Simulation summary

NbWTi₂O₈ [Immm], +1.5% uniaxial strain along [100] by DFT-r2SCAN => mean atomic volume 11.1 A^3/atom
NbW₃Se₄Te₄ [Pm] by DFT (LDA) => calculated VBM–CBM gap 0.00 eV
Mg₄Cu₃O₇ [R3̄m] by DFT-PBEsol => calculated VBM–CBM gap 0.00 eV
CoCuGeSi [Pmc21], -2.4% uniaxial strain along [010] by DFT-PBEsol => longest Ge bond length in the first coordination shell 2.739 Å, average lateral strain 0.756 %
AlB₄N₅ [R3m], +1% biaxial strain in the (10-10) plane by DFT-PBEsol => hole effective mass (harmonic mean over directions) 0.946 mₑ, ΔE vs. the undeformed cell 3.245 meV/atom, avg. in-plane stress (+ = tension) 7.926 GPa
shcherbinaite (V₂O₅), +0.5% biaxial strain in the (100) plane by DFT-PBEsol => lattice parameter a 3.530 Å, unit-cell edge length b 11.59 Å, lattice constant c 4.356 Å, ρ 3.389 g/cm^3, mean nearest-neighbour (NN) spacing 1.691 Å, shortest O nearest-neighbour distance 1.583 Å; vs experimental value: V2O5 (Pmmn): a = 11.51, c = 4.37 Å (single crystal, on the paper's own axes); unstrained V2O5 (Pmmn): density = 3.357 g/cm³
EuLuCl₆ [P6̄] by DFT-PBEsol => heat of formation -2.13 eV/atom
ordered In₁.₅Ga₀.₅O₃ [R32], +1.5% biaxial strain in the (10-10) plane by DFT-PBEsol => lattice parameter a 5.359 Å, lattice constant c 28.96 Å, ρ 6.959 g/cm^3, mean nearest-neighbour (NN) spacing 2.058 Å, shortest In nearest-neighbour distance 2.108 Å, longest In bond length in the first coordination shell 2.326 Å
In5P3As2 [I-4m2] by DFT-PBEsol (remark: doubtful: it includes the strain energy of another functional's geometry) => heat of formation -0.18 eV/atom
Heusler VCo₂Sn by DFT-PBE => ρ 8.762 g/cm^3, mean nearest-neighbour (NN) spacing 2.606 Å, lattice parameter a 6.018 Å, mean distance d_avg of the 8 nearest atoms from the Sn site 2.606 Å; vs experimental value: a = 5.96 Å (L2_1 Heusler)
Ag₆GaSb [Pmm2], -2.25% uniaxial strain along [100] by rSCAN => DOS near E_F (about ±0.2 eV) 0.280 states/eV per atom
Co₂Zn₂In₂O₇ [P6₃/mmc] by PBE+U => mean atomic volume 13.2 A^3/atom
SnZnSSe [Pmc21] by rVV10 => ρ 4.456 g/cm^3, mean nearest-neighbour (NN) spacing 2.429 Å, lattice parameter a 4.013 Å, unit-cell edge length b 4.608 Å, lattice constant c 11.89 Å, mean distance d_avg of the 3 nearest atoms from the Zn site 2.354 Å
YSc2InN4 [I-4m2], +1.2% biaxial strain in the (110) plane by DFT-PBE => lattice parameter a 4.692 Å, lattice constant c 9.449 Å, ρ 5.582 g/cm^3, mean nearest-neighbour (NN) spacing 2.283 Å, shortest Sc nearest-neighbour distance 2.241 Å, longest Sc bond length in the first coordination shell 2.349 Å
CaMg2As2 [P-3m1], +1.6% biaxial strain in the (0001) plane by PET-OMat-S+D3(BJ) (machine-learned potential) => lowest zone-center optical phonon frequency (negative if imaginary) 110.2 cm^-1
VW₃Ge₂Si₆ [Cm] by PET-OMat-S (machine-learned potential) => mean atomic volume 13.9 A^3/atom
Ti₄V₃MoN₄ [Pmm2], -3% biaxial strain in the (010) plane by DFT-PBEsol => longest N bond length in the first coordination shell 2.127 Å, strain perpendicular to the (010) plane 1.534 %
Sc₂AlN₃ [I4̄m2] by DFT (LDA) => hole effective mass (harmonic mean over directions) 3.787 mₑ, G_Hill 55.41 GPa, Young's modulus (Voigt–Reuss–Hill average) 149.8 GPa, elastic constant C11 281.3 GPa, elastic constant C12 76.51 GPa
NbW₂C₃ [P6̄2m], at 10 GPa by DFT-r2SCAN => mean atomic volume 10.5 A^3/atom
rocksalt MgO by DFT (LDA) => calculated VBM–CBM gap 4.77 eV; vs experimental value: band gap = 7.8 eV (magnesia)
Zn₅SSe₂Te₂ [R3m] by PET-OMAD-S (machine-learned potential) => heat of formation -0.55 eV/atom
double perovskite Ba₂CoWO₆, +1.5% biaxial strain in the (001) plane, other dimensions held by DFT-PBEsol => DOS near E_F (about ±0.2 eV) 0.476 states/eV per atom, spin polarization P close to the Fermi level -99.99 %, largest local magnetic moment (spin contribution) 2.590 Bohr magnetons, ΔE vs. the undeformed cell 4.965 meV/atom, avg. in-plane stress (+ = tension) 4.298 GPa; vs experimental value: Ba2CoWO6 (Fm-3m): ordered moment = 2 μB (for Co, at 2 K, by neutron diffraction, on a powder)
TiAu₂ [I4/mmm] by SevenNet-l3i5 (machine-learned potential) => mean atomic volume 17.3 A^3/atom; vs experimental value: volume = 16.74 Å³/atom (diffraction)
TaVO5 [I4mm], at 4 GPa by DFT-PBEsol => mean atomic volume 16.5 A^3/atom; vs experimental value: TaVO5 (Pnma) at ambient pressure: volume = 16.19 Å³/atom (diffraction)
AlGaN2 [P3m1] by SevenNet-l3i5 (machine-learned potential) => heat of formation -0.98 eV/atom
NaCl-type SnP by DFT-r2SCAN => mean atomic volume 21.3 A^3/atom
vacancy-ordered double perovskite Cs₂WCl₆ by HSE03 => calculated VBM–CBM gap 0.00 eV
ordered InTe₀.₅Se₀.₅, two-dimensional (2D) nanosheet, -2% uniaxial strain in its plane, at right angles to a shortest lattice vector by DFT-PBEsol => ΔE vs. the undeformed cell 2.145 meV/atom, in-plane uniaxial stress (+ tensile, − compressive) -0.929 N/m
tetragonal LaOCl, +1.5% biaxial strain in the (001) plane by AM05 => calculated VBM–CBM gap 4.27 eV
NbW3Se8 [Pmm2] by optB88-vdW => DOS near E_F (about ±0.4 eV) 0.258 states/eV per atom
Ca4Bi2PN [Amm2] by DFT-PBE => calculated VBM–CBM gap 0.00 eV
Pb3C2Ge [P3m1] by PET-OMat-S (machine-learned potential) => lowest zone-center optical phonon frequency (negative if imaginary) 32.51 cm^-1